Calculated properties

Q: What does DFT-r2SCAN give for Zn2SnO4 (zinc orthostannate) (Cmmm, orthorhombic)?
A: The ∂Eg/∂p is 29.0 meV/GPa, the computed ∂Eg/∂(ln V) is -4.76 eV, the computed logarithmic volume derivative of the minimum direct bandgap is -4.75 eV and the bulk modulus B is 164 GPa.
In the lab, Zn2SnO4 (inverse cubic spinel, Fd-3m) shows a bulk modulus of 150 GPa (300 K, high-pressure synchrotron powder XRD).

Task: estimate the r2SCAN+rVV10 result for NH4V3O8 (P21/m).
Answer: convex hull distance ΔE_hull 24 meV/atom, E_coh 5.12 eV per atom and crystal density 3.08 g/cc
When it is measured, the density is 3.03 g/cm³ (powder).

Q: What does DFT-r2SCAN give for HfRuIrGa (F-43m)?
A: The NN Hf–Ir separation is 2.71 Å, the NN Hf–Ru separation is 2.71 Å and the NN Ru–Ga separation is 2.71 Å.

Task: estimate the DFT-r2SCAN result for CsBiSiO4 (P21/m).
Answer: volume per atom 19.0 A^3/atom

Q: What does DFT-r2SCAN give for CaYMgZn (P4mm)?
A: The interband ε2 at 0.5 eV is 73, the interband ε2 at 0.75 eV is 43, the interband ε2 at 1 eV is 26, the interband ε2 at 1.25 eV is 20, the interband ε2 at 1.5 eV is 15 and the interband ε2 at 2 eV is 12.

Task: estimate the DFT-r2SCAN result for Zr4PdAg (P4/mmm, tetragonal).
Answer: g(EF) 0.46 per eV per atom

Task: estimate the DFT-r2SCAN result for TiW3 (Fm-3m, cubic).
Answer: g(EF) 0.78 per eV per atom

Q: What does DFT-r2SCAN give for Er5Tl3 (P63/mcm, hexagonal)?
A: The g(EF) is 1.00 per eV per atom.